Simulation summary

With GFN1-xTB (tight binding), we obtain for ordered Ge0.625Si0.375 (P3m1) an atomic volume of 23 Å³ per atom.
In experiments on CdI2 (P3m1), the volume is 35.47 Å³/atom (diffraction). Calculations on 4H-CdI2 (P63mc) with PBE+D3(BJ) yield an atomic volume of 35 Å³ per atom.
With DFT (r2SCAN), we obtain for TiGeSiO6 (P2) an atomic volume of 17 Å³ per atom.
Experiment gives unstrained CuTlSe2 (I-42d) a volume of 24.81 Å³/atom (diffraction). Calculations on chalcopyrite CuTlSe2 ((001) biaxial strain, ε = -0.75%) with PBE+D3(BJ) yield an atomic volume of 26 Å³ per atom.
Experimentally, Sr2ZnMoO6 (I4/m) has a volume of 12.46 Å³/atom (diffraction). Calculations on cubic double perovskite Sr2ZnMoO6 with PET-OMat-S (machine-learned potential) yield an atomic volume of 13 Å³ per atom.
With DFT (PBEsol), we obtain for La2V2O9 (C2/m) (at 10 GPa) an atomic volume of 12 Å³ per atom.
With DFT-LDA, we obtain for CuInAsCl (I212121) (+1% biaxial strain in the (100) plane) an atomic volume of 24 Å³ per atom.
With PBE+D3(BJ), we obtain for In3P2Sb (I-4m2) an atomic volume of 28 Å³ per atom.